* CoTa2 [I4/mcm], -3% biaxial strain in the (001) plane: DFT-r2SCAN a 5.897 Å, c-axis length 5.082 Å, crystal density 15.82 g/cm3, average nearest-neighbor distance 2.547 Å, distance from cobalt to the closest atom in its first coordination shell 2.541 Å, d_max from Co to its first coordination shell 2.551 Å [experiment: unstrained CoTa2 (I4/mcm): a = 6.116, c = 4.969 Å (diffraction)]
* Ga2LiRu [Fm-3m]: DFT-r2SCAN room-temperature resistivity 23.2 uOhm cm
* B19 PtTi, +2% biaxial strain in the (001) plane, other dimensions held: DFT-r2SCAN average nearest-neighbor distance 2.751 Å, distance from titanium to the closest atom in its first coordination shell 2.751 Å, d_max from Ti to its first coordination shell 3.060 Å
* Au2In2BiSb [P-4m2]: DFT-HSE06 theoretical VBM–CBM gap 0.00 eV
* AgCaCuSi2 [I-4m2], at 4.5 GPa: DFT (LDA) theoretical VBM–CBM gap 0.00 eV
* Cr2O [P-3m1]: DFT-r2SCAN (remark: not the ground state; doubtful; without LO-TO splitting) maximum zone-center phonon frequency (no LO-TO splitting) 419 cm-1
* CdSe4SnZn [I-4], +2% biaxial strain in the (001) plane, other dimensions held: DFT-r2SCAN theoretical direct gap E_g,dir 1.280 eV
* BeCd4STe4 [Imm2]: DFT-HSE06 average Cd nearest-neighbor distance 2.680 Å
* S2Te2VW [P-6m2]: rVV10 lowest zone-center optical phonon frequency (negative if imaginary) 30.70 cm-1
* MgO3Zn2 [I4/mmm], at 1.5 GPa: DD-RSH-CAM theoretical direct gap E_g,dir 5.629 eV [experiment: MgO3Zn2 (alloy, P63mc): band gap = 3.99 eV (film, optical transmission)]
* Al2Se4Zn [I-42m], -1% biaxial strain in the (110) plane: DFT-HSE06 (remark: without LO-TO splitting) maximum zone-center phonon frequency (no LO-TO splitting) 416 cm-1
* Co2MnY2 [Immm]: MACE-MPA-0 (machine-learned potential) enthalpy of formation -0.16 eV/atom
* MoRhAg [Imm2]: HSEsol density of states within about 0.2 eV of the Fermi energy 0.491 states/eV per atom, mean Fermi speed 5.276 10⁵ m/s
* ordered Sc0.2Al0.8N [I-4m2]: DFT-PBEsol bulk modulus B 187 GPa
* AsSSi [P-1]: PET-MAD-S 1.6+D3(BJ) (machine-learned potential) lowest zone-center optical phonon frequency (negative if imaginary) 103.1 cm-1
* AgIrW2 [Pmmm]: MACE-MPA-0 (machine-learned potential) lowest zone-center optical phonon frequency (negative if imaginary) 69.81 cm-1
* Ba2O6SnZr [I4/m]: DFT-PBEsol a 5.866 Å, c-axis length 8.297 Å, crystal density 6.753 g/cm3, average nearest-neighbor distance 2.241 Å
* H6InRb3 [Fm-3m], on the lattice of Rb3RhH6: DFT-HSE06 theoretical direct gap E_g,dir 3.978 eV
* Ta2Nb2AsP3 [Pmm2]: HSEsol density of states within about 0.2 eV of the Fermi energy 0.085 states/eV per atom
* CdCo6In2Sc3 [C2/m]: DFT-HSE06 density of states within about 0.4 eV of the Fermi energy 0.302 states/eV per atom
* BeS4Zn3 [P-43m]: DFT-HSE06 theoretical VBM–CBM gap 4.04 eV
* Mg2N2Zr [P-3m1], -3% uniaxial strain along [0001], other dimensions held: LDA (VWN) density of states within about 0.2 eV of the Fermi energy 0.244 states/eV per atom
* As3Cd2NSn2 [C2]: SOGGA enthalpy of formation 0.05 eV/atom
* AlB4N5 [R3m], at 10 GPa: DFT-PBEsol V/N 6.5 Å^3/atom
* Y2SiMoO8 [I-4], +2.4% biaxial strain in the (001) plane: DFT-PBEsol static ε_r 17.3
* CdHgSTe [Pmm2]: GAM (remark: without LO-TO splitting) maximum zone-center phonon frequency (no LO-TO splitting) 226 cm-1
* Pd3HgO6 [Cmmm], on the lattice of Pd3ZnO6: PBEsol+DMFT largest long-lived d-shell local moment in the paramagnetic state 0.039 μ_B, max. instantaneous d moment 1.120 μ_B
* NaAgF6 [R-3m], at 1.5 GPa: DFT-HSE06 (remark: without LO-TO splitting) maximum zone-center phonon frequency (no LO-TO splitting) 654 cm-1
* MnO3Si [R-3], +1.6% biaxial strain in the (0001) plane: DFT-r2SCAN magnetization M 0.00 Bohr magnetons per atom
* Au2CuPt3 [P-3m1], -1.5% uniaxial strain along [1-100]: DFT-PBEsol V/N 15.0 Å^3/atom
* AgPtW [P4/nmm]: optB88-vdW density of states within about 0.2 eV of the Fermi energy 0.431 states/eV per atom
* HfTiSnO6 [P312]: WC hole eff. mass (directional harmonic avg.) 1.148 m_e, max. Γ phonon freq. (computed cell) 705.8 cm-1, energy relative to the composition-weighted average of Ti2SnO6 and Hf2SnO6 in their P-31m forms 10.39 meV/atom